{"formula": "Mg4Hg4S7Se", "sg": "P3m1", "xc": "Hartree-Fock", "theoretical smallest valence-to-conduction band gap at the same k-point [eV]": 7.695}
{"formula": "Sc₂Pt₃Pd₃", "sg": "Pmmm, #47", "xc": "LAK", "theoretical band gap [eV]": 0.00}
{"formula": "AgCu4In3", "sg": "P3m1", "xc": "SCAN+rVV10", "remark": "doubtful", "electronic density of states near the Fermi level (within about 0.2 eV) [states/eV per atom]": 0.311}
{"formula": "ordered In₀.₅Ga₁.₅NAs", "sg": "Cmm2, #35", "xc": "DFT-PBEsol", "length of lattice vector a [Å]": 7.159, "unit-cell parameter b [Å]": 7.445, "cell length c [Å]": 5.251, "mass density [g/cc]": 5.955, "⟨dNN⟩ [Å]": 2.149}
{"formula": "MnAl₂", "sg": "P4/mmm, #123", "case": "120° spin-spiral state", "xc": "DFT (LDA)", "remark": "doubtful", "average volume per atom [Å^3/atom]": 15.0}
{"formula": "Sc₃InO₆", "sg": "R3, #146", "case": "cell parameters taken from Sc₃VO₆", "xc": "DFT-r2SCAN", "theoretical band gap [eV]": 4.95}
{"formula": "C12H12S4", "sg": "P21/c", "case": "at 8 GPa", "xc": "DFT (LDA)", "remark": "doubtful: the cell isn't fully relaxed", "electron effective mass [m₀]": 2.95}
{"formula": "Ru₂CuAl₆", "sg": "C2/c, #15", "case": "[010] axis strained uniaxially by -0.5%", "xc": "DFT-r2SCAN", "first-shell Ru bond distance (max.) [Å]": 2.518, "mean strain normal to the load axis [%]": 0.182}
{"formula": "Au₆CdPb", "sg": "Pmm2, #25", "xc": "DFT-r2SCAN", "average volume per atom [Å^3/atom]": 19.4}
{"formula": "AsSeBr", "sg": "P63mc", "xc": "r²SCAN+D4", "ΔEf [eV atom⁻¹]": -0.37}
{"formula": "C54 TiGe₂", "sg": "Fddd, #70", "case": "[100] axis strained uniaxially by +3%", "xc": "DFT-r2SCAN", "length of lattice vector a [Å]": 5.196, "unit-cell parameter b [Å]": 8.618, "cell length c [Å]": 8.672, "mass density [g/cc]": 6.606, "⟨dNN⟩ [Å]": 2.619, "shortest center-to-vertex distance in the Ge coordination polyhedron [Å]": 2.619, "lab value": "TiGe2 (Fddd): a = 8.611, b = 5.031, c = 8.789 Å (powder XRD, on the paper's own axes); unstrained TiGe2 (TiSi2 type, Fddd): density = 6.69 g/cm³ (X-ray)"}
{"formula": "CrFe₂Ni₉", "sg": "P4/mmm, #123", "xc": "DFT-HSE06", "average volume per atom [Å^3/atom]": 11.3}